PBEsol+D3 run on CsNa2As (Fm-3m) (remark: without LO-TO splitting) finished: top zone-centre optical mode = 159 cm-1
GFN1-xTB (tight binding) run on B1 indium nitride, under biaxial strain of -0.8% in the (001) plane (remark: without LO-TO splitting) finished: top zone-centre optical mode = 272 cm-1 [experiment: InN (F-43m): highest zone-centre phonon 457 cm⁻¹ (film, Raman scattering)]
DFT-PBEsol run on SrPdF6 (R-3) (remark: without LO-TO splitting) finished: top zone-centre optical mode = 588 cm-1
PET-OMat-S (machine-learned potential) run on Fe2NiSn3 (Cmmm) (remark: without LO-TO splitting) finished: top zone-centre optical mode = 251 cm-1